Task: estimate the PBEsol+D3(BJ) result for delafossite AgAlO₂ (#166).
Answer: calculated widest gap near the Fermi level 1.443 eV and calculated gap between filled and empty levels 1.443 eV
Measurements on it find a band gap of 3.2 eV (3-layer polytype, powder, diffuse reflectance).

Task: estimate the DFT-PBE result for Hg₃O₂Cl₂ (001) (#14) (film thickness 9.6 Å) (remark: doubtful: the cells may differ in a second way, such as a distortion that only some of them made, so their differences needn't come from the stated change).
Answer: electron affinity 5.3 eV

Q: What does DFT-PBEsol give for Cs₂IrCl₆ (111) (#225) (film thickness 11.7 Å)?
A: The work function is 5.6 eV.

Q: What does PET-OMat-S (machine-learned potential) give for pyrite-type CuS₂?
A: The energy of formation is -0.1 eV per atom.